compound, space group, case, method, remark, result, lab value
ScK₂CsP₂O₈, "P-3m1, No. 164", +2.4% uniaxial strain along [11-20], r²SCAN+rVV10, -, atomic volume 15 Å³ per atom, "unstrained ScK2CsP2O8 (P-3m1): volume 14.72 Å³/atom (293 K, diffraction)"
wurtzite cadmium(II) selenide, "P6₃mc, No. 186", -0.75% uniaxial strain along [11-20], HSE06, -, calculated min. direct gap 1.547 eV, CdSe (P63mc): band gap 1.75 eV (n-type)
ZnOsNa₂C₆N₆, "Fm-3m, No. 225", -, MACE-MPA-0 (machine-learned potential), -, ΔH_f -0.1 eV per atom, -
Al₄RhNiPt₂Ir₄, "I4mm, No. 107", -, PET-OMat-S (machine-learned potential), -, atomic volume 14 Å³ per atom, -
AgRuSr₂N, "P4/mmm, No. 123", -, LDA, -, atomic volume 21 Å³ per atom, -
NiCu₂W, "I4/mmm, No. 139", -, GGA-PBEsol, -, atomic volume 12 Å³ per atom, -
chalcopyrite CuBS₂, -, +3% biaxial strain in the (110) plane, HSE06, -, calculated min. direct gap 2.943 eV, "unstrained CuBS2 (I-42d): band gap 3.61 eV (powder, UV-Vis diffuse reflectance)"
Zn₂CaPCl₃, "Pm, No. 6", -, PET-OMAD-S+D3(BJ) (machine-learned potential), -, ΔH_f -1.2 eV per atom, -
MgCdS₂, "Pmn2₁, No. 31", -, r²SCAN, -, "lowest zone-centre optic mode frequency (negative when imaginary) 50.30 1/cm; orientationally averaged electronic relative permittivity ε_r,∞ 4.514; orientationally averaged refractive index in the long-wavelength limit 2.125", -
Na2BrCl, P4/mmm, 1 + 1 superlattice, PET-OMAD-S+D3(BJ) (machine-learned potential), -, atomic volume 23 Å³ per atom, -
ZrVGe, P4/nmm, -, vdW-DF2, -, atomic volume 18 Å³ per atom, -
Ni2Ga, I4/mcm, at 8 GPa, r²SCAN-L, -, calculated electronic band gap 0.0 eV, -
AgNi₂Ta, "P4/mmm, No. 123", -, MACE-MPA-0 (machine-learned potential), without LO-TO splitting, highest phonon wavenumber at q = 0 (without LO–TO splitting) 176 1/cm, -
MgPd₂Hf, "P6₃/mmc, No. 194", -, PET-MAD-S 1.6 (machine-learned potential), -, atomic volume 17 Å³ per atom, -
Hf₃CO₂, "I4/mmm, No. 139", -, SevenNet-l3i5 (machine-learned potential), -, lowest zone-centre optic mode frequency (negative when imaginary) 75.43 1/cm, -
MnGe4, Im-3m, -, r²SCAN, doubtful, ΔH_f 0.2 eV per atom, -